VO2(B) (C2/m); SCAN; density of states within about 0.4 eV of the Fermi level 0.364 states/eV per atom; spin polarisation near the Fermi level 99.98 %; largest spin moment on one atom 1.171 μB
Al₃BN₄ (P-43m); PET-OMat-S (machine-learned potential); shear modulus (Hill average) 164.2 GPa; Young's modulus (Hill average) 394.0 GPa; elastic constant C11 368.0 GPa; elastic constant C12 143.8 GPa; elastic constant C44 212.2 GPa
Co₂Si (P6₃/mmc); r²SCAN+rVV10; density of states within about 0.2 eV of the Fermi level 0.749 states/eV per atom
ordered Ga₀.₅Al₀.₅N (R-3m); PET-OMAD-S (machine-learned potential); energy of formation -0.77 eV per atom
PtCo₂Fe₃ (P-3m1); MACE-MPA-0 (machine-learned potential); elastic constant C44 57.60 GPa; Poisson's ratio (Hill average) 0.361; longitudinal speed of sound in a polycrystal 5.319 km/s; transverse speed of sound in a polycrystal 2.479 km/s; elastic Debye temperature 357.0 K
PbGe (F-43m); DFT (PBE); density of states within about 0.2 eV of the Fermi level 0.201 states/eV per atom; mean Fermi velocity 7.884 10⁵ m/s
ZnLa2TiO6 (R-3); HSE06 hybrid DFT; theoretical band gap 4.79 eV [measured: ZnLa2TiO6 (P21/c): band gap 3.9 eV (powder, diffuse reflectance)]
ordered ZnSe₀.₅Te₀.₅ (P3m1); Stillinger-Weber (force field) (remark: without LO-TO splitting); top optical phonon 314 cm⁻¹
B2NP (P-6m2); DFT-LDA; hole mass (harmonic mean over directions) 0.080 m_e
Ni2MnHg (Fm-3m), on the lattice of Ni2MnIn; DFT (PBEsol); lowest optical phonon at the zone centre (negative if imaginary) 170.7 cm⁻¹
InPS4 (I-4), +3% uniaxial strain along [100], other dimensions held; DFT-LDA; hole mass (harmonic mean over directions) 0.964 m_e
Cr₂YRbO₆ (P4/mmm), spins ferromagnetic; r2SCAN meta-GGA; density of states within about 0.4 eV of the Fermi level 0.438 states/eV per atom; spin polarisation near the Fermi level 99.18 %; largest spin moment on one atom 2.175 μB
Ba3ZrHf2O9 (P-3m1); SevenNet-0+D3(BJ) (machine-learned potential); energy of formation -3.46 eV per atom
SnGe2Si3N8 (Pm), +2.4% biaxial strain in the (010) plane; DFT (PBE) (remark: without LO-TO splitting); top optical phonon 967 cm⁻¹
rutile GeO₂ (P4₂/mnm); MACE-MPA-0 (machine-learned potential); bulk modulus 204 GPa [measured: bulk modulus 257.6 GPa (rutile structure, 298 K, adiabatic)]
GeSi5 (P3m1), +1% uniaxial strain along [0001]; DFT (PBE); mean electron mass 0.27 electron masses